Computed values

hybrid DFT (HSE06) run on Li2PbGeS3Se (Cm) finished: conduction-band effective mass = 0.38 m_e
PET-MAD-S 1.6 (machine-learned potential) run on cubic CaB6 (Pm-3m) finished: V/N = 10.1 Å³ per atom [experiment: volume 10.17 Å³/atom (diffraction)]
DFT (r2SCAN) run on tetragonal Pd2Ir (I4/mmm), on the lattice of CoPd2 finished: c13 = 277.9 GPa, c33 = 420.6 GPa, c44 = 153.6 GPa, Poisson's ratio (Voigt–Reuss–Hill average) = 0.341, longitudinal wave speed cL in a polycrystal = 5.475 km/s, transverse sound velocity vt of the polycrystalline aggregate = 2.691 km/s
DFT (LDA) run on monoclinic AlIn3N3As (Pm), +2.4% biaxial strain in the (100) plane finished: computed band-gap energy = 0.00 eV
hybrid DFT (HSE06) run on orthorhombic VNiO4 (Imma), +1.2% biaxial strain in the (001) plane finished: computed band-gap energy = 1.54 eV
hybrid DFT (HSE06) run on trigonal Al6Ag2CoRu (P3m1) finished: average DOS within approximately ±0.2 eV of the Fermi level = 0.274 states/eV per atom
DFT-PBEsol run on Cd4S3Te (C2/c) finished: V/N = 21.7 Å³ per atom
hybrid DFT (HSE06) run on tetragonal WF4 (I4/mmm) finished: average DOS within approximately ±0.2 eV of the Fermi level = 0.321 states/eV per atom
DFT-PBEsol run on tetragonal AgBaPO4 (I-4) finished: median of the optical transition energies = 9.919 eV
SevenNet-l3i5 (machine-learned potential) run on orthorhombic GaIn5P3Sb3 (Pmm2) finished: ΔEf = -0.16 eV/atom
DFT (r2SCAN) run on cubic Ru7Ti (Fm-3m), on the lattice of TiCo7 finished: nearest-neighbor distance averaged over all atoms = 2.521 angstrom, mean distance between the ruthenium site and the 12 closest atoms = 2.521 angstrom
hybrid DFT (HSE06) run on NbMoMgC (P-3m1) (remark: doubtful: it includes the strain energy of another functional's geometry) finished: ΔEf = -0.18 eV/atom
DFT-PBEsol run on tetragonal Ni3Ir5 (I-4m2), -2.4% biaxial strain in the (001) plane, other dimensions held finished: average DOS within approximately ±0.2 eV of the Fermi level = 1.443 states/eV per atom, energy difference ΔE with respect to the unstrained lattice = 35.44 meV per atom, average in-plane stress (σxx + σyy)/2 (tensile > 0) = -19.92 GPa
BEEF-vdW run on tetragonal ordered CsCaP0.5As0.5 (I-4m2) (remark: doubtful: it includes the strain energy of another functional's geometry) finished: ΔEf = -0.85 eV/atom
MACE-MPA-0 (machine-learned potential) run on orthorhombic NiIrFeV (Pmmm), -1% biaxial strain in the (001) plane finished: V/N = 12.3 Å³ per atom
r²SCAN+rVV10 run on trigonal Al3Ni2Ru (P-3m1) finished: V/N = 12.2 Å³ per atom
MGGAC run on trigonal ScCuSe2 (P3m1) finished: computed min. direct gap = 1.661 eV
PET-OMat-S+D3(BJ) (machine-learned potential) run on orthorhombic SbNS2Cl6 (Immm), at 2 GPa finished: V/N = 22.9 Å³ per atom [experiment: SbNS2Cl6 (Immm) at ambient pressure: volume 26.22 Å³/atom (diffraction)]
HSE06+D3 run on triclinic WSBr4 (P-1), at 2 GPa (remark: doubtful) finished: hole effective mass mh* harmonically averaged over directions = 1.318 m_e
rSCAN run on MgLuPd4In2 (R-3m) finished: average DOS within approximately ±0.2 eV of the Fermi level = 0.351 states/eV per atom
MN12-SX run on cubic PtFr2F6 (Fm-3m), on the lattice of Fr2NiF6 finished: computed band-gap energy = 5.40 eV
HSE06+D3 run on monoclinic CH7N7O4 (Pc), -0.75% biaxial strain in the (001) plane finished: V/N = 9.1 Å³ per atom [experiment: unstrained CH7N7O4 (Pc): volume 9.59 Å³/atom (293 K, diffraction)]
DFT-PBEsol run on trigonal In4NP2Sb (P3m1), P3m1 order with 40% unlike pairs finished: V/N = 24.7 Å³ per atom
DFT (r2SCAN) run on BaPbTa2S6 (P4/mmm) finished: V/N = 22.6 Å³ per atom
GFN1-xTB (tight binding) run on monoclinic ordered Ge1.25Si1.75C (Pm), +2% uniaxial strain along [001] finished: average DOS within approximately ±0.4 eV of the Fermi level = 0.097 states/eV per atom
DFT (r2SCAN) run on Cu3AsS4 (P-43m), +1% uniaxial strain along [001] finished: theoretical density = 4.487 g/cm^3, nearest-neighbor distance averaged over all atoms = 2.275 angstrom, shortest S–neighbor distance in the first coordination shell = 2.270 angstrom, longest S–neighbour distance in the first coordination sphere = 2.299 angstrom, average lateral strain = -0.379 % [experiment: unstrained Cu3AsS4 (enargite, Pmn21): density 4.4 g/cm³ (X-ray cell)]
MACE-MPA-0 (machine-learned potential) run on tetragonal GeBi2Te4 (I-4m2) finished: ΔEf = -0.11 eV/atom [experiment: GeBi2Te4 (alloy, R-3m): formation enthalpy -114 kJ/mol, or -0.1688 eV/atom (quantitative DTA)]
PET-OMAD-S (machine-learned potential) run on Ti2CuAl2 (R3m), +2% uniaxial strain along [0001] finished: V/N = 15.5 Å³ per atom
PBEsol+DMFT run on rhombohedral AgCo7Ta4 (R-3m) finished: computed band-gap energy = 0.00 eV
rVV10 run on triclinic C4N5Se3 (P-1), -1% biaxial strain in the (001) plane finished: computed band-gap energy = 0.00 eV
SG4 run on triclinic ScSeCl7 (P1) (remark: doubtful: it includes the strain energy of another functional's geometry) finished: ΔEf = -1.03 eV/atom
DFT (r2SCAN) run on rhombohedral Al2Ga4InSb7 (R3m), -3% biaxial strain in the (0001) plane finished: lattice strain perpendicular to the (0001) planes = 1.521 %